Calculated properties

1. NaCuVN2 in P-4m2: PET-OMat-S (machine-learned potential) c44 10.07 GPa, νH 0.313
2. tetragonal Se4Ta in #124: PET-OMat-S (machine-learned potential) c44 26.63 GPa, νH 0.240, longitudinal acoustic velocity (polycrystalline average) 3.504 km s⁻¹, polycrystalline shear wave velocity 2.049 km s⁻¹, θD from elastic constants 238.4 K
3. rhombohedral LiNaNbO6Ta in #146: SevenNet-l3i5 (machine-learned potential) c44 35.74 GPa, νH 0.274, longitudinal acoustic velocity (polycrystalline average) 5.202 km s⁻¹, polycrystalline shear wave velocity 2.901 km s⁻¹, θD from elastic constants 421.7 K
4. cubic FeSi in #198, on the lattice of RuSi: PBE c44 80.24 GPa, highest spin magnetic moment among all atomic sites 1.195 Bohr magnetons, νH 0.134, longitudinal acoustic velocity (polycrystalline average) 5.250 km s⁻¹, polycrystalline shear wave velocity 3.413 km s⁻¹, θD from elastic constants 470.7 K [experiment: unstrained FeSi (P213): C44 125.2 GPa (single crystal, 300 K), Debye temperature 520 K]